Computed values

LDA gives 1T-platinum(IV) selenide (space group P-3m1) a DOS within ~0.4 eV of EF of 0.273 states/eV per atom.

PBEsol gives the (11-20) surface of Sc2In (space group P63/mmc) (5.1 Å film) (remark: doubtful: it includes the strain energy of another functional's geometry) a specific surface energy of 1.23 J m-2.

rSCAN gives the (100) face of ordered TiSi0.5Ge0.5 (space group Pmn21) (t_film = 3.7 Å) (remark: doubtful: it includes the strain energy of another functional's geometry) a specific surface energy of 1.77 J m-2.

MACE-MPA-0 (machine-learned potential) gives LaNiZnSi (space group Cmmm) a V/N of 19.1 Å³/atom.

PBE gives TaMo4 (space group Fmmm) a cell parameter a of 3.191 Å, a unit-cell parameter b of 4.544 Å, a c-axis length of 22.40 Å, a volumetric mass density of 11.55 g/cm³, a nearest-neighbor distance averaged over all atoms of 2.730 Å and a minimum distance between any two atoms of 2.718 Å.

PBE predicts that the (110) face of YLuN2 (space group P4/mmm) (t_film = 4.7 Å) (remark: doubtful: it includes the strain energy of another functional's geometry) has a specific surface energy of 0.95 J m-2.

LDA predicts that CsTlTiF6 (space group P3m1) has a hole conductivity effective mass (directional harmonic mean) of 2.250 mₑ, a G_VRH of 13.49 GPa, a Young's modulus (Voigt–Reuss–Hill average) of 36.31 GPa and a highest Γ-point phonon frequency of the simulation cell of 605.1 cm⁻¹.

r2SCAN+rVV10 predicts that a neutral Mg_Li center in LiMg2Pt (space group R-3m) (32-atom simulation cell, +2% equibiaxial strain parallel to (111)) has a DOS within ~0.4 eV of EF of 0.340 states/eV per atom.

PBE predicts that a Sn_Ge center in ordered CoGe0.25Si0.75 (space group R3) (on 1 of 4 sublattice sites) has a cell parameter a of 6.352 Å, a c-axis length of 7.892 Å, an average bond length at the dopant site (13 nearest neighbors) of 2.662 Å and a relative variation of the volume per atom of 2.081 %.

PBEsol gives Cr2C (space group P-3m1) a cell parameter a of 2.797 Å, a c-axis length of 4.214 Å, a volumetric mass density of 6.747 g/cm³, a nearest-neighbor distance averaged over all atoms of 1.936 Å and a minimum distance between any two atoms of 1.936 Å.

PBEsol gives gadolinium hexaboride (GdB6) (space group Pm-3m) a DOS within ~0.4 eV of EF of 0.566 states/eV per atom, a spin polarization near EF of -82.46 % and a largest on-site spin moment of 6.606 μB. As measured, GdB6 (Pm-3m) has an ordered moment of 6.9 μB (for Gd, neutron diffraction).

SevenNet-0 (machine-learned potential) gives a two-dimensional structure of ordered Sn0.5Ge0.5Se (space group Pmc21) (layer number N = 1) (remark: doubtful: it includes the strain energy of another functional's geometry) a formation energy from the elements of -0.30 eV/atom.

r2SCAN gives a sheet of PbZnO2 (space group P4mm) (2 layers) (remark: doubtful) an EA of 2.84 eV.

PBE gives V12SnGeSi2 (space group Fm-3) a V/N of 13.7 Å³/atom.

PBEsol gives ordered Zr0.5Hf0.5N (space group P-6m2) a DOS within ~0.4 eV of EF of 0.262 states/eV per atom.

r2SCAN predicts that the (10-10) face of wurtzite gallium monoarsenide (t_film = 3.4 Å) has a theoretical direct band gap of 2.325 eV. As measured, bulk GaAs (cubic, F-43m) has a band gap of 1.42 eV (direct).

r2SCAN gives the (001) face of CoAl5 (space group P2/m) (t_film = 13.0 Å) (remark: doubtful: it includes the strain energy of another functional's geometry) a specific surface energy of 1.08 J m-2.

PBEsol gives a (0001)-oriented film of aluminum(III) oxide (Al2O3) (roughly 9 Å in thickness, outermost Al sites occupied by Sc) an EA of 1.04 eV.

PBEsol predicts that a Bi_Te center in cadmium(II) telluride (CdTe) (on 1 of 16 sublattice sites) (remark: doubtful) has a total spin moment per cell of 0.164 μB and a largest on-site spin moment of 0.026 μB.

PBEsol gives a (100) film of TiO2 (about 9 Å thick, with Te for the outermost O) a work function of 4.68 eV.

PBEsol predicts that the (0001) surface of hexagonal Na3Sb (space group P63/mmc) (4.7 Å film) has a nearest-neighbor distance averaged over all atoms of 3.042 Å, an extent of the slab's atomic coordinates along the surface normal of 3.018 Å and a minimum distance between any two atoms of 3.018 Å.

HSE06@PBE predicts that the (010) surface of In2Hf2O7 (space group C2/m) (13.5 Å film) has a theoretical direct band gap of 4.424 eV.

SevenNet-0 (machine-learned potential) predicts that ordered Al0.5Ga1.5O3 (space group Cm) has a V/N of 10.6 Å³/atom.

PBE predicts that the (100) surface of Si5C2Ge3 (space group I-4m2) (7.1 Å film) has a nearest-neighbor distance averaged over all atoms of 2.095 Å, an extent of the slab's atomic coordinates along the surface normal of 6.224 Å and a minimum distance between any two atoms of 1.844 Å.